Simulation summary

- NaScSSe (space group R3m), on the lattice of NaYSSe: HSE computed smallest direct gap 3.300 eV
- orthorhombic Al₂B₃In₃P₈ (space group P222), +2% (010) biaxial strain, out-of-plane dimension fixed: M08-HX computed smallest direct gap 3.322 eV
- MgNb2S4 (space group Imm2), at 4 GPa: B3PW91 computed smallest direct gap 1.499 eV
- Ca2LaTaO6 (space group R-3): HSE computed smallest direct gap 5.580 eV, Voigt–Reuss–Hill shear modulus 67.11 GPa, polycrystalline Young's modulus (Hill) 172.7 GPa, elastic constant C11 252.7 GPa, elastic constant C12 112.1 GPa, elastic constant C13 74.19 GPa
- monoclinic CuSTeY (space group P2₁/c), sheared by +0.75% between the [010] and [100] axes: HSE computed smallest direct gap 1.181 eV, hole conductivity effective mass (directional harmonic mean) 0.435 m0, energy relative to the unstrained structure 0.138 meV atom⁻¹, shear stress 0.267 GPa
- RbKBa2P2 (space group P-4m2): DD-RSH-CAM computed smallest direct gap 2.021 eV
- orthorhombic La₂O₃ (lanthanum(III) oxide) (space group Pnma), biaxial ε∥ = -1%, (100) plane: GGA-PBEsol computed smallest direct gap 2.623 eV; vs experimental value: La2O3 (C-form, Ia-3): optical gap 5.6 eV (film, onset of strong absorption, UV absorption edge)
- orthorhombic Au₂Ba₄BiP (space group Pmmm): WC (remark: doubtful: the gap is so narrow that the bands may be crossed or inverted) computed smallest direct gap 0.496 eV
- C7H3ClN2O2 (space group P-1), at 4.5 GPa: DFT-LDA computed smallest direct gap 2.321 eV
- tetragonal BrCN (space group P4/nmm), under 1.5 GPa pressure: r²SCAN+SOC computed smallest direct gap 5.717 eV
- triclinic Ag₂SeSiSrTe₃ (space group P1): HSE12 computed smallest direct gap 0.705 eV, hole conductivity effective mass (directional harmonic mean) 0.277 m0
- rhombohedral Bi₂Se₄Zn (space group R3m): r²SCAN0 computed smallest direct gap 1.878 eV
- monoclinic CdGeO₂ (space group Cm): HSE (remark: doubtful: the cells may differ in a second way, such as a distortion that only some of them made, so their differences needn't come from the stated change) computed smallest direct gap 2.737 eV
- α-krypton difluoride (space group I4/mmm), under 2 GPa pressure: HSE06+D3 computed smallest direct gap 5.431 eV
- BaCu2TiS4 (space group I222), at 4.5 GPa: sX-LDA computed smallest direct gap 1.494 eV
- orthorhombic CaCl₃Li (space group Cmc2₁), sheared by +1.12% between the [001] and [010] axes: r²SCAN+rVV10 computed smallest direct gap 6.114 eV
- trigonal PbS₃SnZn (space group P3m1), cell parameters taken from PbCdSnS₃: N12-SX computed smallest direct gap 0.884 eV
- rhombohedral Cd₆S₅Te (space group R3), [1-100] axis strained uniaxially by +0.5%: HSE computed smallest direct gap 1.885 eV, hole conductivity effective mass (directional harmonic mean) 0.406 m0, energy relative to the unstrained structure 0.068 meV atom⁻¹, longitudinal stress in uniaxial tension (+) or compression (−) 0.246 GPa
- CsBrF2 (space group R-3m), on the lattice of RbBrF2: PBEsol+SOC computed smallest direct gap 3.041 eV
- rhombohedral Cl₆IRb (space group R-3m): revM11 computed smallest direct gap 6.880 eV, median optical transition energy 9.807 eV
- triclinic C₆H₂B₂F₂Se₄ (space group P-1): HSE06+D3(BJ) computed smallest direct gap 3.951 eV
- rhombohedral GeIn₄O₁₄Si₃ (space group R-3m): evGW@r²SCAN computed smallest direct gap 4.521 eV, median optical transition energy 13.11 eV
- monoclinic Ag₂O₆PTa (space group C2/m): HSE computed smallest direct gap 4.041 eV
- C7H5F2NO (space group P21), at 6 GPa: r²SCAN+D3(BJ)-ATM computed smallest direct gap 3.737 eV
- orthorhombic F₂HfTe (space group Pmmn): r²SCAN computed smallest direct gap 0.720 eV
- monoclinic Cd₂N₃Ta (space group C2/m), [100] axis strained uniaxially by +0.8%: HSE computed smallest direct gap 2.246 eV, energy relative to the unstrained structure 0.552 meV atom⁻¹, longitudinal stress in uniaxial tension (+) or compression (−) 1.752 GPa
- hexagonal O₆PbSiTe (space group P-6c2): HSE computed smallest direct gap 4.082 eV
- hexagonal Al₄C₄Si (space group P6₃mc), biaxial ε∥ = -1%, (0001) plane: WC computed smallest direct gap 1.715 eV; vs experimental value: unstrained Al4C4Si (hexagonal wurtzite-type Al4C4Si, P63mc): smallest direct gap 3.2 eV (phase modulated spectroscopic ellipsometry)
- GeC (space group P63/mmc), -1.2% uniaxial strain along [0001]: HSE computed smallest direct gap 1.119 eV
- orthorhombic Rb₂UO₄ (rubidium uranate) (space group Cmmm): r²SCAN computed smallest direct gap 2.296 eV
- hexagonal ZnTe (zinc telluride) (space group P6₄22), biaxial ε∥ = -2.4%, (11-20) plane: M05 computed smallest direct gap 1.902 eV; vs experimental value: unstrained ZnTe (cubic, F-43m): band gap 2.26 eV (300 K)
- rhombohedral Mg₂O₆ScV (space group R3): evGW0@r²SCAN computed smallest direct gap 4.860 eV